Calculated properties

Compound & Symmetry & Case & Functional & Remark & Result & experimental value \\
\hline
CrTiCN & P4/mmm & - & PBEsol & - & C12 225.0 GPa; C13 108.2 GPa; C33 532.8 GPa; C44 155.6 GPa; highest spin moment of any atom 1.123 μB; Hill-averaged Poisson ratio 0.226 & - \\
MnCo2Ge & Fm-3m & - & PBEsol & - & C12 186.7 GPa; C44 144.0 GPa; highest spin moment of any atom 2.906 μB; Hill-averaged Poisson ratio 0.304; isotropic aggregate VP 6.397 km/s; aggregate shear-wave velocity VS 3.397 km/s & ordered moment 3.25 μB (for Mn, XMCD) \\
Co & Fm-3m & - & PBE & - & C12 164.8 GPa; C44 139.6 GPa; highest spin moment of any atom 1.678 μB; Hill-averaged Poisson ratio 0.292; isotropic aggregate VP 6.112 km/s; aggregate shear-wave velocity VS 3.314 km/s & C12 160 GPa (298 K), C44 92 GPa (298 K), Poisson's ratio 0.337 (β (fcc), 298 K); Co (P63/mmc): transverse speed of sound 3.1 km/s (293 K); Co (cubic close-packed (fcc), nanocrystalline, Fm-3m): ordered moment 1.8 μB (film, 21.6 nm, for Co, 300 K, SQUID magnetometry); Co (fcc + hcp): longitudinal speed of sound 5.749 km/s (polycrystal, cast, mixed 33% fcc and 67% hcp) \\
CaFeO2 & P4/mmm & on the lattice of CaCuO2 & PBEsol & - & C12 89.85 GPa; C13 49.01 GPa; C33 166.5 GPa; C44 57.00 GPa; highest spin moment of any atom 2.728 μB; Hill-averaged Poisson ratio 0.224 & - \\
full-Heusler Co2ZrGa & - & - & r2SCAN & - & C12 126.9 GPa; C44 91.22 GPa; highest spin moment of any atom 0.771 μB; Hill-averaged Poisson ratio 0.297; isotropic aggregate VP 5.752 km/s; aggregate shear-wave velocity VS 3.093 km/s & - \\
HfCoSi & F-43m & - & PBEsol & - & C12 116.5 GPa; C44 37.94 GPa; highest spin moment of any atom 0.418 μB; Hill-averaged Poisson ratio 0.364; isotropic aggregate VP 4.965 km/s; aggregate shear-wave velocity VS 2.299 km/s & - \\
fcc Ni & - & - & RPBE & - & C12 141.2 GPa; C44 122.3 GPa; highest spin moment of any atom 0.716 μB; Hill-averaged Poisson ratio 0.284; isotropic aggregate VP 5.878 km/s; aggregate shear-wave velocity VS 3.227 km/s & C12 150 GPa (fcc, single crystal), C44 124.2 GPa (single crystal, 298 K), ordered moment 0.62 μB (for Ni, neutron scattering), Poisson's ratio 0.31 (polycrystal, 295 K), longitudinal speed of sound 5480 m/s (polycrystal, unmagnetized), transverse speed of sound 2929 m/s (293 K, unmagnetized, soft) \\
alpha-Fe & - & - & PBE & - & C12 144.5 GPa; C44 97.10 GPa; highest spin moment of any atom 2.194 μB; Hill-averaged Poisson ratio 0.308; isotropic aggregate VP 6.032 km/s; aggregate shear-wave velocity VS 3.175 km/s & C12 140 GPa (α, 298 K), C44 117 GPa (single crystal, 298 K), ordered moment 2.18 μB (for Fe, spin moment, 3d plus 4s, neutron diffraction), Poisson's ratio 0.293 (bcc), longitudinal speed of sound 5950 m/s (298 K, electrolytic iron), transverse speed of sound 3220 m/s, or 3.22 km/s \\
Heusler Co2MnSi & - & - & r2SCAN & - & C12 177.6 GPa; C44 167.3 GPa; highest spin moment of any atom 3.077 μB; Hill-averaged Poisson ratio 0.268; isotropic aggregate VP 7.314 km/s; aggregate shear-wave velocity VS 4.116 km/s & ordered moment 3.57 μB (Heusler, for Mn) \\
Ru2FeSn & Fm-3m & - & PBEsol & - & C12 176.9 GPa; C44 116.3 GPa; highest spin moment of any atom 3.066 μB; Hill-averaged Poisson ratio 0.314; isotropic aggregate VP 5.717 km/s; aggregate shear-wave velocity VS 2.979 km/s & ordered moment 3.16 μB (for Fe, at 15 K, by neutron diffraction, on a powder) \\
MnZn3 & Pm-3m & - & PBE & not the ground state & C12 73.11 GPa; C44 68.56 GPa; highest spin moment of any atom 2.917 μB; Hill-averaged Poisson ratio 0.282; isotropic aggregate VP 4.487 km/s; aggregate shear-wave velocity VS 2.473 km/s & MnZn3 (α): ordered moment 2.5 μB (for Mn, neutron diffraction) \\
CoFe & Pm-3m & - & PBEsol & - & C12 179.1 GPa; C44 144.3 GPa; highest spin moment of any atom 2.683 μB; Hill-averaged Poisson ratio 0.302; isotropic aggregate VP 6.330 km/s; aggregate shear-wave velocity VS 3.374 km/s & ordered moment 2.9 μB (for Fe, ordered alloy, neutron diffraction and magnetometer) \\
L12 Ni3Fe & Pm-3m & - & optB86b-vdW & - & C12 168.0 GPa; C44 139.5 GPa; highest spin moment of any atom 2.837 μB; Hill-averaged Poisson ratio 0.292; isotropic aggregate VP 6.242 km/s; aggregate shear-wave velocity VS 3.385 km/s & C12 148 GPa (298 K), C44 124 GPa (298 K), ordered moment 3 μB (for Fe, ordered alloy, approximate value, neutron scattering) \\
MoCo3 & Pm-3m & - & PBEsol & - & C12 209.4 GPa; C44 190.6 GPa; highest spin moment of any atom 0.205 μB; Hill-averaged Poisson ratio 0.269; isotropic aggregate VP 6.982 km/s; aggregate shear-wave velocity VS 3.924 km/s & - \\
rock-salt CrN & Fm-3m & - & PBEsol & not the ground state & C12 85.32 GPa; C44 64.96 GPa; highest spin moment of any atom 1.834 μB; Hill-averaged Poisson ratio 0.291; isotropic aggregate VP 7.088 km/s; aggregate shear-wave velocity VS 3.847 km/s & ordered moment 2.4 μB (for Cr, in the orthorhombic phase below the Néel point, by neutron diffraction); CrN (Fm-3m): Poisson's ratio 0.22 (film) \\
CoH & Fm-3m & - & PBEsol & - & C12 152.8 GPa; C44 131.6 GPa; highest spin moment of any atom 1.189 μB; Hill-averaged Poisson ratio 0.269; isotropic aggregate VP 7.081 km/s; aggregate shear-wave velocity VS 3.981 km/s & ordered moment 1.3 μB (powder, for Co) \\
argutite (GeO2) & - & - & PBEsol & doubtful & C12 190.1 GPa; Hill-averaged Poisson ratio 0.266; isotropic aggregate VP 8.294 km/s & C12 188.2 GPa (rutile structure, 298 K), Poisson's ratio 0.256 (rutile, 293 K, Hill average of single-crystal elastic constants, ultrasonic pulse), longitudinal speed of sound 8.56 km/s (rutile, 298 K) \\
L12 Pd3Fe & Pm-3m & - & PBE & - & C12 139.7 GPa; C44 84.82 GPa; Hill-averaged Poisson ratio 0.336; isotropic aggregate VP 4.800 km/s; aggregate shear-wave velocity VS 2.383 km/s; Debye temperature from elastic wave velocities 325.0 K & C44 90 GPa (L12 ordered (Cu3Au type), 80 K) \\